Ta2Pd (space group I4/mmm)
functional: GGA-PBEsol
cell volume per atom: 16.5 Å3/atom

tetragonal Cd3SnSe4 (space group I-42m), +2% uniaxial strain along [100]
functional: DFT-LDA
cell volume per atom: 29.4 Å3/atom

orthorhombic BaZnO2 (barium zinc oxide) (space group Cmcm)
functional: PBEsol+D3
cell volume per atom: 15.0 Å3/atom
measured: BaZnO2 (P3121): volume 16.84 Å³/atom (diffraction)

cubic strontium dichloride
functional: rVV10
cell volume per atom: 28.4 Å3/atom
measured: volume 28.30 Å³/atom (diffraction)

Cd5Se3Te2 (space group Imm2), +1.6% biaxial strain in the (010) plane
functional: r²SCAN
cell volume per atom: 31.8 Å3/atom

orthorhombic NbCo2B2 (space group Fmmm)
functional: r2SCAN+rVV10
cell volume per atom: 9.5 Å3/atom

orthorhombic Mg2AuGa3 (space group Pmm2)
functional: r²SCAN
cell volume per atom: 18.3 Å3/atom

Rb2NaInF6 (space group I4/m)
functional: r²SCAN
remark: doubtful
cell volume per atom: 16.2 Å3/atom

monoclinic In2SnI4 (space group C2/m)
functional: HSE
cell volume per atom: 46.6 Å3/atom

tetragonal CaF2 (calcium difluoride) (space group P42/mnm)
functional: r²SCAN
cell volume per atom: 16.0 Å3/atom
measured: CaF2 (Fm-3m): volume 13.59 Å³/atom (298 K, diffraction)

rhombohedral Cd3Zn2Te5 (space group R3m), -1.5% uniaxial strain along [11-20]
functional: HSEsol
cell volume per atom: 31.3 Å3/atom

tetragonal Al5As2Sb3 (space group I-4m2), +2% biaxial strain in the (001) plane
functional: GGA-PBEsol
cell volume per atom: 27.1 Å3/atom

Cd2Hg4Se3S3 (space group P1)
functional: TM
cell volume per atom: 27.3 Å3/atom

monoclinic Cd2Si2PSbAs2 (space group C2)
functional: DFT-LDA
cell volume per atom: 23.8 Å3/atom

triclinic Hf2Te2SeS7 (space group P1)
functional: HSE06+D3(BJ)
cell volume per atom: 22.7 Å3/atom

tetragonal HfSiO4 (hafnium orthosilicate) (space group I41/amd), -1% biaxial strain in the (110) plane
functional: HSE
cell volume per atom: 10.7 Å3/atom
measured: unstrained HfSiO4 (I41/amd): volume 10.73 Å³/atom (diffraction)

In2ZnSiTe4 (space group I-42m)
functional: vdW-DF-cx
cell volume per atom: 28.8 Å3/atom

monoclinic SnMoS4 (space group Cm)
functional: DFT-LDA
cell volume per atom: 19.0 Å3/atom

rhombohedral GePTe3 (space group R-3), +1.5% biaxial strain in the (0001) plane
functional: r2SCAN+D3(BJ)
remark: doubtful: it relaxed to a cell whose proportions differ from the given one's by over 8%
cell volume per atom: 32.5 Å3/atom

cubic ScAu2Cd (space group Fm-3m)
functional: PET-OMat-S (machine-learned potential)
cell volume per atom: 19.3 Å3/atom

monoclinic Ca5MgSSe5 (space group Cm)
functional: PET-OMat-S+D3(BJ) (machine-learned potential)
cell volume per atom: 24.0 Å3/atom

orthorhombic Ag2O3 (disilver trioxide) (space group Fdd2), -2% biaxial strain in the (100) plane
functional: optB88-vdW
remark: doubtful: it relaxed to a cell whose proportions differ from the given one's by over 8%
cell volume per atom: 12.5 Å3/atom
measured: unstrained Ag2O3 (Fdd2): volume 12.36 Å³/atom (diffraction)

cubic Pt3Pd (space group Pm-3m)
functional: optB86b-vdW
cell volume per atom: 15.2 Å3/atom

monoclinic Cd4S3Se (space group Cm)
functional: Stillinger-Weber (force field)
cell volume per atom: 25.5 Å3/atom

monoclinic Ag2ZnSnS3Te (space group Cm)
functional: r²SCAN
cell volume per atom: 24.8 Å3/atom

cubic MgAu2Al (space group Fm-3m)
functional: HSE
cell volume per atom: 16.8 Å3/atom

L10 CoPt, -2.4% uniaxial strain along [110]
functional: BEEF-vdW
cell volume per atom: 13.6 Å3/atom
measured: unstrained CoPt (P4/mmm): volume 13.34 Å³/atom (diffraction)

Ga2Se2S (space group Cm)
functional: r2SCAN+D3(BJ)
cell volume per atom: 22.2 Å3/atom

MoV2S6 (space group R-3), +2.4% uniaxial strain along [11-20]
functional: r2SCAN+rVV10
cell volume per atom: 17.6 Å3/atom

Nb4Mo3Pt (space group Pmmm), +4.5% biaxial strain in the (001) plane
functional: GAM
cell volume per atom: 17.7 Å3/atom

Zr2InAl (space group P4/mmm), +0.5% biaxial strain in the (100) plane
functional: DFT-LDA
cell volume per atom: 19.6 Å3/atom

tetragonal Cs2MgPbS4 (space group I-42m)
functional: PBEsol+D3
cell volume per atom: 28.5 Å3/atom